| Compound | Space group | Case | Method | Remark | Result | observed |
|---|---|---|---|---|---|---|
| C3H12AlN | R3m | +2.4% (11-20) biaxial strain | HSE06+D3 | - | lattice parameter c 6.713 Å; crystal density 0.912 g cm⁻³; average nearest-neighbour interatomic distance 1.233 Å; d_min(C–first shell) 1.090 Å; maximum first-shell bond length around carbon 1.094 Å; εzz (z normal to the (11-20) plane) -2.608 % | - |
| LiNbPt2 | P4/mmm | - | DFT-PBEsol | doubtful | lattice parameter c 6.934 Å | - |
| D1a MoNi4 | - | -0.75% strain applied along the [110] axis | DFT-r2SCAN | - | lattice parameter c 3.536 Å; crystal density 9.703 g cm⁻³; average nearest-neighbour interatomic distance 2.503 Å; d_min(Mo–first shell) 2.514 Å; maximum first-shell bond length around molybdenum 2.537 Å; strain averaged over the two transverse directions 0.267 % | unstrained MoNi4 (β, tetragonal, I4/m): a = 5.683, c = 3.592 Å |
| C12H12Cl4N2Pd | P-1 | - | r2SCAN+D3(BJ) | doubtful | lattice parameter c 8.206 Å | - |
| Ge3 Hf1 La2 Rh4 | P-4m2 | -2% (100) biaxial strain | DFT-r2SCAN | - | lattice parameter c 10.65 Å; crystal density 9.565 g cm⁻³; average nearest-neighbour interatomic distance 2.637 Å; d_min(Hf–first shell) 2.580 Å; maximum first-shell bond length around hafnium 2.628 Å; εzz (z normal to the (100) plane) 2.310 % | - |
| CoIn3 | P42/mnm | -0.8% biaxial strain in the (100) plane | DFT-r2SCAN | - | lattice parameter c 7.022 Å; crystal density 8.241 g cm⁻³; average nearest-neighbour interatomic distance 2.588 Å; d_min(In–first shell) 2.575 Å; maximum first-shell bond length around indium 2.708 Å; εzz (z normal to the (100) plane) 0.594 % | unstrained CoIn3 (P42/mnm): a = 6.829, c = 7.094 Å (diffraction) |
| TaV2Ge2 | P4/mbm | -1% uniaxial strain along [100] | DFT-r2SCAN | - | lattice parameter c 3.279 Å; crystal density 9.584 g cm⁻³; average nearest-neighbour interatomic distance 2.538 Å; d_min(Ta–first shell) 2.616 Å; maximum first-shell bond length around tantalum 2.638 Å; strain averaged over the two transverse directions 0.660 % | - |
| Ba6 Ni5 O15 | R32 | +1% (10-10) biaxial strain | DFT-r2SCAN | - | lattice parameter c 12.86 Å; crystal density 6.143 g cm⁻³; average nearest-neighbour interatomic distance 2.043 Å; d_min(Ni–first shell) 1.838 Å; maximum first-shell bond length around nickel 2.165 Å; εzz (z normal to the (10-10) plane) -0.767 % | unstrained Ba6 Ni5 O15 (R32): a = 9.889, c = 12.867 Å |